First-principles data

- ordered W0.75Mo0.25S2 (P-6m2), uniaxial [0001] strain of +2.4%, laterally clamped: PBE+D3(BJ) low-frequency dielectric constant 11.5
- ordered In0.5Al0.5P (Pmn21): PBEsol low-frequency dielectric constant 12.0
- α-lithium aluminium oxide (R-3m), uniaxial [0001] strain of -1.5%, laterally clamped: PBE low-frequency dielectric constant 11.7
- CsCl (caesium chloride) (Fm-3m), same cell size and shape as RbCl: PBEsol low-frequency dielectric constant 4.9; vs experimental value: unstrained CsCl (Pm-3m): static permittivity = 6.68 (4.2 K)